DFT results

compound	symmetry	case	theory	remark	result	measured
Be3CdS3Se	R3m	-	DFT-PBE	-	theoretical band gap 0.87 eV	-
HfSiC₂(112̄0)	P3m1	6.6 Å film	DFT-PBEsol	-	surface energy 1.75 J/m2	-
4H-SiC	-	-	PBEsol+D3	-	volume 10.4 Å³/atom	SiC (R3m): volume 10.33 Å³/atom (diffraction)
Hf₂Sn₂S₃Se₅	Cm	two-dimensional crystal, 1 layer	r²SCAN+D3(BJ)	-	mean electron effective mass 0.65 m_e	-
CrMoN₂	P3m1	neutral vacant N site (site 1 of 4), 32-atom cell	DFT-PBE	-	density of states within about 0.4 eV of the Fermi level 0.552 states/eV per atom	-
1T-HfSe₂	P3̄m1	two-dimensional crystal, 3 layers	PBE+D3(BJ)	-	cleavage energy 0.47 J/m2	-
CdCl2	R-3m	-	r²SCAN+D3(BJ)	-	volume 24.7 Å³/atom	volume 24.94 Å³/atom (diffraction)
defect stannite ZnIn₂Se₄	I4̄2m	-	DFT-r2SCAN	-	formation energy -0.75 eV/atom	-
CuPt-ordered GaAlAs₂	-	-	r²SCAN+D3(BJ)	-	theoretical widest gap near the Fermi level 1.159 eV; theoretical gap between filled and empty levels 1.159 eV	-
CeAl3	-	(111) film, about 10 Å thick	DFT-PBEsol	-	theoretical band gap 0.00 eV	-
half-Heusler TiPtGe	F-43m	(110) surface, 8.4 Å film	optB88-vdW	-	ionization energy 4.47 eV	-
β-Si₃N₄(0001)	P6₃/m	5.8 Å film	PBE+D3	doubtful: it includes the strain energy of another functional's geometry	surface energy 2.85 J/m2	Si3N4 (phase not stated): mean surface energy 1.8 J/m² (clean powder)
Pt₃NiSiGe₃	Pm	-	DFT-PBE	-	density of states within about 0.4 eV of the Fermi level 0.320 states/eV per atom	-
CoCuAl₂(110)	P4/mmm	4.0 Å film	DFT-PBEsol	-	mean distance to the nearest neighbour 2.471 Å; distance between the film's outermost nuclei 2.071 Å; shortest distance between two atoms 2.441 Å	-
SnSi₂CGe₂(010)	Cm	3.7 Å film	DFT-r2SCAN	doubtful: it includes the strain energy of another functional's geometry	surface energy 0.71 J/m2	-
CSi₂(010)	C2/m	6.5 Å film	PET-OMAD-S (machine-learned potential)	-	surface energy 1.54 J/m2	-
T′-phase La₂CuO₄(100)	-	7.9 Å film	DFT-PBEsol	-	surface energy 1.08 J/m2	-
OsSi	R3	neutral vacant Si site (4-fold site), under +1% of biaxial strain in the (111) plane, 32-atom cell	DFT-PBEsol	-	mean outward shift of the defect site's first shell of neighbours -0.031 Å; largest shift of a host atom 0.116 Å	-
TaNbC2	R-3m	(11-20) surface, 6.3 Å film	DFT-PBEsol	-	work function 4.19 eV	-
ThRhAl	P6̄2m	-	SevenNet-0 (machine-learned potential)	-	volume 20.8 Å³/atom	-
Hg₂GeO₄	Fddd	two-dimensional crystal, 1 layer	PBE+D3(BJ)	-	mean distance to the nearest neighbour 1.840 Å; height between the outermost atoms 2.259 Å	-
fluorite-type CoSi₂	-	-	DFT-PBE	-	formation energy -0.47 eV/atom	formation enthalpy -103 kJ/mol
Li3Mg3Hg2	P-6m2	-	DFT-PBE	doubtful	density of states within about 0.4 eV of the Fermi level 0.337 states/eV per atom	-
L11 PtCu	R3̄m	-	optB86b-vdW	-	density of states within about 0.2 eV of the Fermi level 0.430 states/eV per atom; mean Fermi velocity 7.377 10⁵ m/s	-